1. Si₂N₂O (disilicon dinitride oxide) (Cmc2₁), (001)-plane biaxial strain: -1%: GGA-PBEsol atomic volume 11.8 A^3/atom; vs experiment: unstrained Si2N2O (Cmc21): volume 11.70 Å³/atom (diffraction)
2. chalcopyrite copper gallium ditelluride (I4̄2d): GGA-PBEsol atomic volume 26.8 A^3/atom
3. LuO₃Sc (R3̄c): r²SCAN atomic volume 13.3 A^3/atom
4. WMoSe4 (P-6m2), +1.6% biaxial strain in the (0001) plane: GFN1-xTB (tight binding) (remark: doubtful: it relaxed to a cell whose proportions differ from the given one's by over 8%) atomic volume 19.9 A^3/atom
5. Al₅As₃GaP₃ (P3m1), (0001)-plane biaxial strain: +1%: GGA-PBEsol atomic volume 21.9 A^3/atom
6. Na2NBr (P-6m2): r²SCAN atomic volume 20.4 A^3/atom
7. IrO₅W (Amm2), (001)-plane biaxial strain: -0.8%: rSCAN atomic volume 12.9 A^3/atom
8. CuO₄Zn₃ (Cm): GGA-PBE atomic volume 12.3 A^3/atom
9. LiPb (Pmmn): PBE+D3(BJ) atomic volume 23.1 A^3/atom; vs experiment: LiPb (R-3m): volume 22.21 Å³/atom (diffraction)
10. Mg₂Si (dimagnesium silicide) (Fm3̄m): MACE-MPA-0 (machine-learned potential) atomic volume 21.3 A^3/atom; vs experiment: volume 21.22 Å³/atom (diffraction)
11. HgFeO2 (Fddd): PBE+U atomic volume 13.0 A^3/atom
12. Fe (elemental iron) (Fm3̄m): r²SCAN (remark: doubtful) atomic volume 9.9 A^3/atom; vs experiment: volume 11.58 Å³/atom (diffraction)
13. HfSiC2 (P-4m2): RPBE atomic volume 13.5 A^3/atom
14. ordered W₀.₅Mo₀.₅ (P2/m), (001)-plane biaxial strain: +2%: EAM (force field) atomic volume 16.2 A^3/atom
15. Al₂BaO₆Sn (P4/mmm), P = 4 GPa: GGA-PBEsol atomic volume 10.4 A^3/atom
16. Ba2TiNbO6 (P4/mmm), at 2.5 GPa: AM05 atomic volume 13.0 A^3/atom